First-principles data

Task: estimate the r2SCAN result for a neutral Rh$_{\mathrm{Ta}}$ center in TaRuRh$_2$ (No. 123) (supercell size: 32 atoms).
Answer: average displacement of first-nearest-neighbor atoms away from the defect site -0.026 Å and largest displacement of a host atom 0.031 Å

Task: estimate the HSE06 result for the (11$\bar{2}$0) Zr$_3$N$_4$ surface (No. 166) (film 3.4 angstroms in thickness).
Answer: electron affinity χ 2.57 eV

Q: What does r2SCAN give for rock-salt MnN (remark: not the ground state)?
A: The density of states N(E) averaged over approximately E$_F$ ± 0.4 eV is 0.393 states/eV per atom, the spin polarization near E$_F$ is 42.87 % and the maximum local spin moment is 3.472 μB.
In experiments on MnN (θ, tetragonally distorted rocksalt, I4/mmm), the ordered moment is 3.3 μB (for Mn, 298 K, neutron powder diffraction).

Q: What does rVV10 give for Bi2OS2 (C2/m)?
A: The ΔE$_f$ is -0.76 eV per atom.

Q: What does PBEsol give for the (110) FeNi$_5$ surface (No. 47) (film 4.0 angstroms in thickness)?
A: The nearest-neighbor distance averaged over all atoms is 2.389 Å, the height difference between the highest and lowest nuclei in the film is 2.007 Å and the minimum interatomic distance is 2.386 Å.

Task: estimate the WC result for Mg4Hf3ZrRh4Ga4 (P-43m).
Answer: density of states N(E) averaged over approximately E$_F$ ± 0.4 eV 0.450 states/eV per atom

Q: What does PET-OMAD-S (machine-learned potential) give for Pt$_2$In$_3$ (No. 164)?
A: The ΔE$_f$ is -0.48 eV per atom.

Task: estimate the HSE06 result for the (110) Ti$_4$MoBi surface (No. 12) (film 12.9 angstroms in thickness).
Answer: calculated VBM–CBM gap 0.00 eV

Q: What does r2SCAN give for an In$_{\mathrm{Sn}}$ center in AgCuHgSnS$_4$ (No. 82) (1/4 substitution)?
A: The ΔE$_{sub}$ is -0.31 eV.

Task: estimate the HSE06 result for the (010) Ag$_2$Cu$_7$Al$_3$ surface (No. 44) (film 5.5 angstroms in thickness).
Answer: WF 4.31 eV

Task: estimate the PBEsol result for KTaO3 (R-3).
Answer: volume per atom 15.1 Å³ per atom
Measurements on KTaO3 (Pm-3m) find a volume of 12.69 Å³/atom (298 K, diffraction).

Task: estimate the HSE06 result for Sc5AsSe5 (C2/m).
Answer: density of states N(E) averaged over approximately E$_F$ ± 0.4 eV 0.273 states/eV per atom